{"compound": "Ce2Sr5O8", "space_group": "Cmcm", "method": "r²SCAN", "B_0 [GPa]": 96}
{"compound": "Sc9K2RbTe12", "space_group": "C2/m", "method": "r2SCAN+rVV10", "B_0 [GPa]": 45}
{"compound": "CuNdGe", "space_group": "P63/mmc", "method": "r²SCAN", "B_0 [GPa]": 89}
{"compound": "K3SbS3", "space_group": "P213", "method": "r2SCAN+rVV10", "B_0 [GPa]": 20}
{"compound": "FeCu2Al7", "space_group": "P4/mnc", "method": "r²SCAN", "B_0 [GPa]": 123}
{"compound": "SnPtTe", "space_group": "Pbca", "method": "r²SCAN", "B_0 [GPa]": 101}
{"compound": "BaAc7Sb5Te2Se", "space_group": "P4/mmm", "method": "r2SCAN+rVV10", "B_0 [GPa]": 53}
{"compound": "Ti2MgN3", "space_group": "P-3m1", "method": "r²SCAN", "B_0 [GPa]": 240}
{"compound": "YAlI6", "space_group": "P-1", "method": "r2SCAN+rVV10", "B_0 [GPa]": 11}
{"compound": "AlBe3CuO5", "space_group": "R3m", "method": "r²SCAN", "B_0 [GPa]": 210}
{"compound": "BiCu", "space_group": "Pmma", "method": "r2SCAN+rVV10", "B_0 [GPa]": 48}
{"compound": "CoAs2O4", "space_group": "P42/mbc", "method": "r2SCAN+U", "B_0 [GPa]": 66}
{"compound": "Lu15W8TcO48", "space_group": "P1", "method": "r²SCAN", "B_0 [GPa]": 179}
{"compound": "Ga8In3GdClF35", "space_group": "P1", "method": "r²SCAN", "B_0 [GPa]": 29}
{"compound": "PaTc3B2", "space_group": "P6/mmm", "method": "r²SCAN", "B_0 [GPa]": 254}
{"compound": "In4CdCaSe4S4", "space_group": "F-43m", "method": "r2SCAN+rVV10", "B_0 [GPa]": 63}
{"compound": "Lu2O2Se", "space_group": "P63/mmc", "method": "r2SCAN+rVV10", "B_0 [GPa]": 133}
{"compound": "CuPF6", "space_group": "R-3", "method": "r²SCAN", "B_0 [GPa]": 24}
{"compound": "GaZrSc2", "space_group": "P4/mmm", "method": "r²SCAN", "B_0 [GPa]": 74}
{"compound": "Cr5Mn2SbO12", "space_group": "P-3m1", "method": "r2SCAN+U", "B_0 [GPa]": 178}
{"compound": "PtCu6Ga", "space_group": "Fm-3m", "method": "r²SCAN", "B_0 [GPa]": 168}
{"compound": "W11TaTi8N20", "space_group": "Pm", "method": "r²SCAN", "B_0 [GPa]": 361}
{"compound": "SnSe2", "space_group": "Fd-3m", "method": "r2SCAN+rVV10", "B_0 [GPa]": 40}
{"compound": "Nb2MoO3", "space_group": "P4/mmm", "method": "GGA-PBEsol", "B_0 [GPa]": 273}
{"compound": "alpha-FeLiPO4", "method": "r2SCAN+U", "B_0 [GPa]": 100, "experiment": "bulk modulus 99 GPa (olivine, powder, 300 K, equation of state from X-ray diffraction)"}
{"compound": "CoTe3", "space_group": "P21/c", "method": "r2SCAN+rVV10", "B_0 [GPa]": 59}
{"compound": "Pd4InAl", "space_group": "Pmc21", "method": "r2SCAN+rVV10", "B_0 [GPa]": 166}
{"compound": "Ba2AlNbO6", "space_group": "P63mc", "method": "r²SCAN", "B_0 [GPa]": 131}
{"compound": "CaMgBe4N4", "space_group": "P-3m1", "method": "r²SCAN", "B_0 [GPa]": 181}
{"compound": "Pt4Fe5Ge", "space_group": "P4/m", "method": "r²SCAN", "B_0 [GPa]": 200}
{"compound": "Ag3CsSe2", "space_group": "C2/m", "method": "r2SCAN+rVV10", "B_0 [GPa]": 36}
{"compound": "CuPt2", "space_group": "P-3m1", "method": "r2SCAN+D4", "B_0 [GPa]": 243}